Simulation summary

With DFT-PBEsol, we obtain for the (0 1 0) facet of Zr₂PtNi (Amm2) (6.7 Å film) a DOS near EF (about ±0.2 eV) of 0.921 states/eV per atom.

With r²SCAN+rVV10, we obtain for BaSi₂ (I4₁/amd) (remark: doubtful: it includes the strain energy of another functional's geometry) a formation energy of -0.41 eV per atom. In experiments on BaSi2 (Pnma), the formation enthalpy is -140 kJ/mol (powder, Knudsen effusion vapour pressures).

Calculations on the point defect Ge_As in chalcopyrite MgSiAs₂ (1 in 16) with DFT-PBEsol yield a total spin moment per cell of 1 μ_B and a largest on-site spin moment of 0.127 μ_B.

Calculations on the neutral point defect Si_Sn in SnSi₃ (P3m1) (36-atom cell, Sn-rich) with SevenNet-0 (machine-learned potential) yield an E_form of -0.65 eV.

Calculations on the neutral point defect Nb_Ni in NbNiSi (F-43m) (24-atom cell) with DFT-PBEsol yield an avg. 1NN radial relaxation around the defect (+ outward, − inward) of 0.085 Å and a maximum host-atom displacement of 0.122 Å.

Calculations on the point defect As_Se (next to 2 Sn and 1 Zr) in ZrSnS₂Se₂ (Pm) (1 in 8) with PET-OMat-S+D3(BJ) (machine-learned potential) yield a ΔE_sub of 1.61 eV.

With PBEsol+D3, we obtain for the (0001) facet of hexagonal GeO₂ (5.6 Å film) a surface energy σ of 1.89 J/m^2.

With DFT-PBE, we obtain for a free-standing 2D crystal of SbNbSe₄ (under +3% of biaxial strain in its plane) a DOS near EF (about ±0.4 eV) of 0.283 states/eV per atom.

Calculations on the (010) surface of HfZrO4 (Pc) (10.0 Å film) with HSE06@PBE yield a conduction band minimum below the vacuum level of 2.90 eV.

Calculations on GeSi₂N₄ (Pm) with DFT-PBE yield a direction-averaged hole mass mh (harmonic mean) of 1.237 mₑ.

Calculations on the neutral point defect V_Ta in NbTaTi₂Si₄ (Pmmm) (32-atom cell) with WC yield a DOS near EF (about ±0.4 eV) of 0.558 states/eV per atom.

With SevenNet-l3i5 (machine-learned potential), we obtain for a neutral W-on-Ti antisite in TiWN (P31m) (27-atom cell, from the pure elements) an E_form of 1.65 eV.